According to HSE, rhombohedral MnPb3O8 (R-3m, no. 166) has a net magnetic moment of 0.25 μB/atom.
According to vdW-DF-cx, rhombohedral Sb2Se2S (R3m, no. 160) (remark: without LO-TO splitting) has a highest zone-center phonon frequency of 253 cm-1.
At the SOGGA level, tetragonal MnPt7Si2 (I4/mmm, no. 139) (ε_[001] = -3%, uniaxial) shows a net magnetic moment of 0.43 μB/atom.
According to r²SCAN, orthorhombic CdGa3 (Cmmm, no. 65) (+2% strain along [010], no Poisson relaxation) has a density of states within about 0.2 eV of the Fermi level of 0.346 states/eV per atom and a uniaxial stress, positive in tension of 1.550 GPa.
At the HSE06+D3 level, triclinic C6H8N10O10 (P-1, no. 2) (+1.6% equibiaxial strain in (010)) shows a longest distance from H to its first shell of neighbours of 1.028 Å and a strain normal to the (010) plane of -1.233 %.
At the r²SCAN level, rhombohedral MgPb3Se2Te2 (R3m, no. 160) (-2% equibiaxial strain in (10-10)) shows a hole mass (harmonic mean over directions) of 0.165 m_e, an energy relative to the unstrained cell of 5.870 meV/atom and a mean in-plane stress, positive in tension of -1.585 GPa.
At the GGA-PBEsol level, trigonal Fe9Al2Si (P-3m1, no. 164) shows a density of 7.068 g/cm³, a mean distance to the nearest neighbour of 2.511 Å, a lattice constant a of 5.060 Å, a lattice constant c of 6.194 Å and a mean distance from the Si site to its 12 nearest neighbours of 2.517 Å.
At the MACE-MPA-0 (machine-learned potential) level, orthorhombic Ag3Co5 (Pmm2, no. 25) shows a volume of 13.7 Å³/atom.
According to GGA-PBEsol, monoclinic Cd3SbCl3 (Pm, no. 6) has a formation energy of -0.67 eV/atom.
According to GGA-PBEsol, cubic MgHfPd2 (Fm-3m, no. 225) has a bulk modulus of 144 GPa.
At the HSE06+BSE level, orthorhombic Cs3SbO4 (Imm2, no. 44) shows a binding energy of the lowest direct exciton of 1.655 eV, an energy of the lowest bright exciton of 3.353 eV and a refractive index at 589 nm with excitons of 1.813.
According to GGA-PBEsol, trigonal BaIrGeO6 (P312, no. 149) (-1% equibiaxial strain in (0001)) (remark: doubtful) has a volume of 14.3 Å³/atom.
At the GGA-PBEsol level, triclinic Cs2Ag2ZrSe4 (P1, no. 1) (remark: doubtful) shows a hole mass (harmonic mean over directions) of 0.949 m_e.
According to PET-OMAD-S+D3(BJ) (machine-learned potential), tetragonal Ga5P2AsSb2 (I-4m2, no. 119) has a shear modulus (Hill average) of 33.28 GPa, a Young's modulus (Hill average) of 85.75 GPa, an elastic constant C11 of 118.2 GPa, an elastic constant C12 of 31.81 GPa, an elastic constant C13 of 52.97 GPa and an elastic constant C33 of 95.91 GPa.
According to rMGGAC, B20 manganese monogermanide (parallel spin alignment) has a net magnetic moment of 1.21 μB/atom. In experiments on MnGe (cubic B20 (FeSi type), P213), the saturation moment per atom is 1 μB (ceramic, high-field magnetisation).
At the SevenNet-l3i5 (machine-learned potential) level, rhombohedral Li4BaAs2 (R-3m, no. 166) shows an elastic constant C44 of 17.22 GPa, a Poisson's ratio (Hill average) of 0.179, a longitudinal speed of sound in a polycrystal of 3.985 km/s, a transverse speed of sound in a polycrystal of 2.493 km/s and an elastic Debye temperature of 297.4 K.